DFT results

With r²SCAN+rVV10, we obtain for Ga2CuAsTe2 (I-4m2) a volume per atom of 25.4 A^3/atom.

With HSE06 hybrid DFT, we obtain for ordered AgIn0.5Ga0.5O2 (P-3m1) a volume per atom of 13.4 A^3/atom.

Calculations on a N interstitial defect in Sc3YO6 (Ia-3) with r2SCAN meta-GGA yield an E_b of one added N atom of -4.10 eV, an excess volume of the cell with one added N atom over the pristine cell of 7.3 Å³ and a ΔM_tot of the cell on adding one N atom of 1 μB.

With r2SCAN meta-GGA, we obtain for the (10-12) surface of W2Al (P-3m1) a γ_surf of 2.89 J m⁻².

With HSE06 hybrid DFT, we obtain for Ag2GeO3 (P212121) a volume per atom of 14.7 A^3/atom.

With r2SCAN meta-GGA, we obtain for Ag6GeO4(SO4) (I41/amd) a density of 6.55 g cm⁻³, a decomposition energy (negative if stable) of -15 meV atom⁻¹ and an E_coh of 3.78 eV atom⁻¹.

Calculations on 211 MAX phase AlNb2C with r2SCAN meta-GGA yield a volume per atom of 14.5 A^3/atom.

Calculations on the Pt3RhSi8 (211) surface (Pm-3m) with r2SCAN meta-GGA yield a γ_surf of 1.26 J m⁻².

With HSE06 hybrid DFT, we obtain for Mn9Zn3O16 (P-4m2) (remark: the magnetic order is undecided) a net magnetic moment μ of 0.18 μ_B/atom.

With derived from a search for surface states (r²SCAN), we obtain for strontium metatantalate (Pnma) a semi-local surface gap normalised to the bulk value, E_g,surf/E_g,bulk of 87 %.

Calculations on Ga16Co47Ta (Fmm2) with r2SCAN meta-GGA yield a net magnetic moment μ of 1.22 μ_B/atom.

With DD-r²SCANH with spin-orbit coupling, we obtain for AgCuS (Pnma) a theoretical band gap of 1.12 eV. As measured, AgCuS (room-temperature orthorhombic (beta), Cmc21) has a band gap of 1.25 eV (powder, 300 K, diffuse reflectance).

Calculations on Ni2Pt3 (P-1) with r2SCAN meta-GGA yield a modulus of rigidity of 81 GPa and a modulus of elasticity in tension of 218 GPa.

With r2SCAN meta-GGA, we obtain for Zr5ScN6 (C2/m) a r²SCAN ΔE_ads(F) of -2.61 eV.

With r2SCAN meta-GGA, we obtain for Pt3Ru (P4/mmm) an E_f of -0.02 eV atom⁻¹.

With r²SCAN+rVV10, we obtain for the ordered CdSe0.8S0.2 (11-20) surface (P3m1) an ionization energy of 6.08 eV.

Calculations on the Ni6TiSb (001) surface (P4/mmm) with the study of adsorption in HSE06 (starting from r²SCAN's structures) yield an energy of adsorption of OH from the Heyd–Scuseria–Ernzerhof (HSE06) functional of -0.64 eV, a Cl adsorption energy (HSE06) of -2.11 eV and a HSE06 adsorption energy difference E_ads(Cl) − E_ads(OH) of -1.47 eV.

With GW (G₀W₀@r²SCAN), we obtain for PtPd3Rb2O6 (R-3m) a theoretical band gap of 2.59 eV.

With r²SCAN+rVV10, we obtain for the AlBa3O5 (112) surface (I4/mcm) a workfunction of 3.05 eV.

With r2SCAN meta-GGA, we obtain for CaTiS3O12 (R3c) a net magnetic moment μ of 0.00 μ_B/atom.

Calculations on chalcopyrite-type zinc germanium phosphide with HSE06 hybrid DFT yield a lowest energy change on exchanging the positions of two dissimilar atoms of 1.13 eV.

Calculations on the Cu2Sr5O8 (101) surface (I4/mmm) with r2SCAN meta-GGA yield an adsorption energy of intact H2 (r²SCAN) of -0.10 eV.

With r2SCAN meta-GGA, we obtain for WAlGa14O24 (P1) a volume per atom of 10.6 A^3/atom.

With r²SCAN+rVV10, we obtain for Bi4Si3O12 (I-43d) an effective mass of electrons of 2.27 m0.